## (100)-oriented Al3 As2 Sb1 surface (space group #119), 4.2 Å film
hybrid DFT (HSE06) results
theoretical energy gap: 2.13 eV

## Ge3 Ir2 Pd3 Pt1 (space group #6)
DFT (PBEsol) results
cell volume per atom: 14.9 A^3/atom

## Al1 In1 N8 Sc6 (space group #3)
DFT (LDA) results
remark: doubtful: it includes the strain energy of another functional's geometry
E_form: -1.93 eV per atom

## PtPd5Si3 (space group Amm2), neutral Si-on-Pt antisite, 36-atom cell
DFT (PBE) results
mean radial shift ⟨Δr⟩ of the defect's first neighbours (negative if inward): -0.008 Å
greatest distance moved by any host atom: 0.306 Å

## Se4 V1 Zr1 (space group #7)
DFT (r2SCAN) results
density of states N(E) averaged over approximately EF ± 0.4 eV: 0.289 states/eV per atom
spin polarization around the Fermi energy: 63.90 %
maximum site-projected spin moment: 1.411 Bohr magnetons

## S2 Sn1 Ta1 (space group #194), neutral S vacancy, 32-atom cell, from the pure elements
PW91 results
remark: doubtful: it includes the strain energy of another functional's geometry
E_f: 3.32 eV

## LiCrPBr (space group P3m1), S substituting for Br, 1 in 9
DFT (PBEsol) results
cell spin magnetic moment: 26 Bohr magnetons
maximum site-projected spin moment: 2.901 Bohr magnetons

## Hf1 Ir1 Si2 (space group #31)
PET-OMat-S (machine-learned potential) results
cell volume per atom: 15.3 A^3/atom

## strontium titanium oxide (space group #123), substitutional F on the O site (site 2 of 2), under +1.5% of biaxial strain in the (001) plane, 1 in 18
DFT (PBEsol) results
theoretical widest band gap in the vicinity of the Fermi level: 1.969 eV
theoretical E_gap (HOMO-LUMO): 0.000 eV
lab value: undoped SrTiO3 (Pm-3m): band gap = 3.2 eV (powder, photoelectrochemical photocurrent spectrum)

## SrAlSi (space group P-6m2), neutral Al-on-Si antisite, 24-atom cell, from the pure elements
DFT (r2SCAN) results
E_f: 0.58 eV

## (010)-oriented Ge1 Si3 W2 surface (space group #38), 9.2 Å film
PW91 results
theoretical energy gap: 0.00 eV

## Al1 In1 Sb2 (space group #156), substitutional Se on the Sb site (site 5 of 6), 1 in 18
DFT (PBEsol) results
a-axis lattice constant: 4.480 Å
length of lattice vector c: 21.97 Å
average nearest-neighbor distance at the 4-coordinate dopant site: 2.691 Å
ΔV/V (per-atom volumes): -0.192 %

## Pt1 Se1 Te1 (space group #156), substitutional As on the Se site, 1 in 9
DFT (PBE) results
remark: doubtful
density of states N(E) averaged over approximately EF ± 0.4 eV: 0.318 states/eV per atom

## In4GaAs5 (space group R3m)
DFT (PBEsol) results
lowest q = 0 optical phonon frequency ν_opt (minus sign if imaginary): 31.82 1/cm

## quartz (silicon dioxide) (space group #154), (0001) surface plane, 12.7 Å film
PBE+D3(BJ) results
ionisation energy: 8.35 eV
lab value: SiO2 (amorphous): ionisation energy = 9.4 eV

## Cd4SeTe3 (space group P3m1), Bi substituting for Te (site 1 of 3), 1 in 12
PET-OMat-S+D3(BJ) (machine-learned potential) results
energy of substitution: 1.74 eV